Simulation summary

At the GGA-PBEsol level, Sc2V2PtCu (P4/mmm, No. 123) (8 GPa) shows a volume of 15.1 Å^3/atom. At the PBE+U level, EuZrS3 (Pnma, No. 62) shows a unit-cell parameter a of 7.168 angstrom, a b of 9.777 angstrom and a length of lattice vector c of 6.720 angstrom. Measurements on it find a = 8.465, b = 3.808, c = 13.823 Å (296 K, diffraction, on the paper's own axes). At the r2SCAN meta-GGA level, Na2VAlO4 (C2/m, No. 12) (magnetic moments reversed on every other (010) plane) shows a largest on-site spin moment of 1.534 μB. At the r2SCAN meta-GGA level, Ca2ScFe3O8 (P4/mmm) shows a largest on-site spin moment of 3.910 μB. At the DFT-LDA level, ordered Sn0.5Si1.5Ge3Pb (P31m, No. 157) (-2.4% biaxial strain parallel to (0001)) shows a volume of 23.4 Å^3/atom. According to GGA-PBEsol, Rb2KAlF6 (Fm-3m, No. 225) has a calculated minimum direct band gap of 6.561 eV. According to PBE+D3(BJ), CsI (cesium iodide) (Fm-3m, No. 225) has a volume of 57.2 Å^3/atom. When CsI (Pm-3m) is measured, the volume is 47.62 Å³/atom (diffraction). According to GGA-PBE, Cd2ZrSiO6 (Fm-3m, No. 225) (remark: doubtful: the gap is so narrow that the bands may be crossed or inverted) has a calculated minimum direct band gap of 0.181 eV. At the GFN1-xTB (tight binding) level, 8H-silicon carbide (+1.5% biaxial strain parallel to (0001), zero out-of-plane strain) shows an electron band mass of 0.55 m0. In experiments on unstrained SiC (α, P63mc), the electron mass is 0.6 m_e (averaged effective mass). According to PET-OMat-S (machine-learned potential), Co2Ni2Al3 (R-3m, No. 166) has a C44 of 72.51 GPa, a Poisson's ratio (Voigt–Reuss–Hill average) of 0.304, a polycrystalline longitudinal sound velocity of 6.069 km s⁻¹, an aggregate shear-wave velocity V_S of 3.223 km s⁻¹ and a θ_D^el of 463.4 K. According to GGA-PBEsol, B2 LuIr (Pm-3m, No. 221) has a volume of 18.2 Å^3/atom. In experiments on it, the volume is 18.46 Å³/atom (diffraction). According to GGA-PBE, Ge3SSe2 (Immm) has a lowest Γ-point phonon frequency excluding acoustic modes (imaginary reported as negative) of -121.1 1/cm. According to GGA-PBE, TaSiGe2 (P3m1) has a mass density of 6.259 g/cm^3, an avg. NN distance r_NN of 2.462 angstrom, a unit-cell parameter a of 3.899 angstrom, a length of lattice vector c of 7.138 angstrom and an average nearest-neighbor distance at the 4-coordinate Ta site of 2.565 angstrom. According to GGA-PBEsol, FeF2 (iron(II) fluoride) (P42/mnm, No. 136) (remark: not the ground state; doubtful) has a mean density of states in a window of roughly ±0.2 eV centred on E_F of 0.543 states/eV per atom. At the rev-vdW-DF2 level, FeOCl (iron oxychloride) (P2/c, No. 13) (+1% strain applied along the [100] axis) shows a first-shell Cl bond distance (max.) of 2.350 angstrom and a ⟨ε_⊥⟩ of -0.349 %. At the r2SCAN+rVV10 level, CoIr2NiAl4 (I4mm, No. 107) shows a calculated bandgap energy of 0.00 eV. According to PET-MAD-S 1.6 (machine-learned potential), Ga2YB3N6 (P3m1) (remark: without LO-TO splitting) has a highest optical phonon frequency at Γ of 1181 1/cm. At the GGA-PBE level, Fe6PdSn4 (R-3m, No. 166) shows a calculated bandgap energy of 0.00 eV. According to PBEsol+D3(BJ), AlS (aluminum monosulfide) (P63mc, No. 186) has a hole effective mass (harmonic mean over directions) of 0.586 m0. According to GFN1-xTB (tight binding), ordered GaP0.25As0.5Sb0.25 (Amm2, No. 38) has a lowest Γ-point phonon frequency excluding acoustic modes (imaginary reported as negative) of 26.26 1/cm. At the GGA-PBE level, CaF2 (Fm-3m) (-1% biaxial strain in the (001) plane) shows a volume of 13.8 Å^3/atom. Experimentally, unstrained CaF2 (Fm-3m) has a volume of 13.58 Å³/atom (diffraction). At the PET-OMAD-S (machine-learned potential) level, HfZr2O6 (C2, No. 5) (-1% strain applied along the [001] axis) shows a volume of 24.7 Å^3/atom. At the GGA-PBEsol level, Al3NPAs (P3m1) (-2.4% uniaxial strain along [0001]) shows a calculated bandgap energy of 0.00 eV. At the GGA-PBE level, MnFeNi2 (C2/m, No. 12) (+1% strain applied along the [100] axis) (remark: not the ground state) shows a first-shell Mn bond distance (max.) of 2.550 angstrom and a ⟨ε_⊥⟩ of -0.170 %.